Calculated properties

Ti3Co4Al [No. 123]; r2SCAN; lattice constant a 4.176 Å; c-axis length 5.897 Å; calculated density 6.563 g/cm3; mean nearest-neighbor separation 2.551 Å
Sb2O3 [No. 186], under an applied pressure of 12 GPa; HSE06; lattice constant a 7.213 Å; c-axis length 5.542 Å; calculated density 7.754 g/cm3; mean nearest-neighbor separation 2.055 Å; min. Sb–1NN distance 1.975 Å; distance from antimony to the furthest atom in its first coordination sphere 2.167 Å; vs measured: Sb2O3 (valentinite, Pccn) at ambient pressure: density = 5.828 g/cm³ (X-ray density from cell)
monoclinic benzene (C6H6), under an applied pressure of 4 GPa; HSE06+D3; lattice constant a 5.190 Å; unit cell dimension b 5.158 Å; c-axis length 7.233 Å; calculated density 1.418 g/cm3; mean nearest-neighbor separation 1.079 Å; min. C–1NN distance 1.079 Å
HfMn2As2 [No. 139]; r2SCAN; lattice constant a 3.993 Å; c-axis length 9.252 Å; calculated density 9.867 g/cm3; mean nearest-neighbor separation 2.430 Å; min. Hf–1NN distance 3.055 Å; distance from hafnium to the furthest atom in its first coordination sphere 3.400 Å
BaGdS2 [No. 166]; PBEsol; lattice constant a 4.090 Å; c-axis length 21.09 Å; calculated density 5.850 g/cm3; mean nearest-neighbor separation 2.875 Å; min. Gd–1NN distance 2.800 Å; distance from gadolinium to the furthest atom in its first coordination sphere 2.800 Å
orthorhombic MoO3; r²SCAN+rVV10; lattice constant a 13.68 Å; unit cell dimension b 3.687 Å; c-axis length 3.903 Å; calculated density 4.856 g/cm3; mean nearest-neighbor separation 1.760 Å; min. O–1NN distance 1.674 Å; vs measured: a = 13.86, b = 3.697, c = 3.962 Å (diffraction, on the paper's own axes), density = 4.71 g/cm³ (orthorhombic)
CmO2 [No. 225], under biaxial strain of -1.5% in the (111) plane; PBEsol; lattice constant a 5.333 Å; calculated density 12.23 g/cm3; mean nearest-neighbor separation 2.295 Å; d_min(Cm–1NN) 2.295 Å; longest Cm bond length in the first coordination shell 2.353 Å; perpendicular strain ε_⊥ along the (111) normal 1.903 %
enargite-type Cu3PSe4, under biaxial strain of -3% in the (001) plane; r2SCAN; lattice constant a 7.444 Å; unit cell dimension b 6.468 Å; c-axis length 6.500 Å; calculated density 5.705 g/cm3; mean nearest-neighbor separation 2.289 Å; min. Cu–1NN distance 2.355 Å; vs measured: Cu3PSe4 (Pmn21): a = 7.685, b = 6.656, c = 6.377 Å (diffraction, on the paper's own axes)